Simulation summary

formula; space group; case; observed; theory; result
ZrPd2; I4/mmm; -; -; PET-OMAD-S (machine-learned potential); wavenumber of the lowest-lying optical phonon at the Brillouin zone centre (negative if imaginary) 129.4 cm^-1
cubic IrPt3; Pm-3m; -; -; PET-OMAD-S (machine-learned potential); "modulus of rigidity (Hill average) 99.65 GPa; aggregate Young's modulus Y (VRH) 268.7 GPa; ω_max(Γ) of the simulation cell 197.1 cm^-1; ΔH_mix from the Fm-3m end members Pt and Ir 63.29 meV per atom; VRH Poisson's ratio 0.348; longitudinal acoustic velocity (polycrystalline average) 4.426 km/s"
CuAu-ordered InGaP2; P-4m2; -2% biaxial strain in the (001) plane; InGaP2 (alloy, F-43m): electron mass 0.092 m_e (film, optically detected cyclotron resonance); AM05; electron effective mass m* 0.09 m₀
orthorhombic Cu2MoTi; Pmmm; -; -; WC; "density of states within about 0.2 eV of the Fermi energy 0.977 states/eV per atom; average v_F 3.672 10⁵ m/s"
graphite (C); P63/mmc; +3% shear strain between [1-100] and [11-20]; -; rev-vdW-DF2; "E_strain 9.894 meV per atom; shearing stress 12.71 GPa"
cubic AsB4N3; P-43m; -; -; PET-MAD-S 1.6 (machine-learned potential); V/N 7.8 Å³/atom
tetragonal yttrium nickel borocarbide; I4/mmm; (001) biaxial strain, ε = -2%; -; MACE-MPA-0 (machine-learned potential); V/N 10.6 Å³/atom
O3-NaO2Sc; R-3m; -; -; PET-OMAD-S (machine-learned potential); bulk modulus 105 GPa